When Na2CdS2 [Pbcn, orthorhombic] is calculated with DFT (r2SCAN), the atomic volume is 23.8 Å³ per atom. We ran r²SCAN+U on Mn2Cr3O8 [C2/m, monoclinic] and found that its atomic volume is 10.6 Å³ per atom. When TlAuCl2 [Cmme] is calculated with DFT (r2SCAN), the atomic volume is 29.6 Å³ per atom. We ran hybrid DFT (HSE06) on CsNa2Bi [Fm-3m, cubic] and found that its computed direct band gap is 0.64 eV. Measurements on Ba2CoO4 (monoclinic, P21/c) find an ordered moment of 2.69 μB (single crystal, for Co, 5 K, single-crystal neutron diffraction). When Ba2CoO4 [P-3m1, trigonal] is calculated with r²SCAN+U, the largest local moment is 2.98 Bohr magnetons, the magnetization is 0.00 T and the FM stabilisation energy against the most favourable competing order is -15 meV per magnetic atom. When V2Mo3Zn8Al7 [I4/mmm, tetragonal] is calculated with DFT (r2SCAN), the theoretical density is 6.43 g/cm³, the decomposition energy (negative if stable) is 21 meV atom⁻¹, the E_coh is 3.38 eV/atom and the D(E_F) is 0.20 per eV per atom. When TlFe2S2 [Cmcm, orthorhombic] is calculated with DFT (r2SCAN), the ΔE_f is -0.47 eV/atom. We ran hybrid DFT (HSE06) on CsNO3 [Pmmn, orthorhombic] and found that its computed bandgap is 5.23 eV. Experiment gives Li2CO3 (C2/c) a volume of 9.74 Å³/atom (diffraction). When Li2CO3 [P3_121, trigonal] is calculated with PBE0, the atomic volume is 9.7 Å³ per atom. We ran r²SCAN+U on LuCrF6 [Fm-3m] and found that its ΔE_f is -3.69 eV/atom. When ScTi2NbZn2 [P4/mmm] is calculated with DFT (PBE), the theoretical density is 5.78 g/cm³, the decomposition energy (negative if stable) is 22 meV atom⁻¹, the E_coh is 4.17 eV/atom and the D(E_F) is 1.29 per eV per atom. When CsSiI3 [R3m, rhombohedral] is calculated with DFT (r2SCAN), the total magnetic moment per atom is 0.00 μB per atom. When MgRhIn2 [Cmcm, orthorhombic] is calculated with DFT (r2SCAN), the modulus of elasticity in shear is 24 GPa and the elastic modulus is 65 GPa. When Ca2CuCoO4 [P4/mmm, tetragonal] is calculated with r²SCAN+U, the largest local moment is 2.41 Bohr magnetons, the magnetization is 0.00 T, the absolute spin polarisation at the Fermi level is 0.0 % and the FM stabilisation energy against the most favourable competing order is -50 meV per magnetic atom. When Na3B3O4(OH)4 [Cc, monoclinic] is calculated with r²SCAN+rVV10, the total magnetic moment per atom is 0.00 μB per atom. We ran G0W0@r²SCAN on B2 CsCl and found that its computed difference between the direct and fundamental G0W0 band gaps without excitonic effects is 0.00 eV.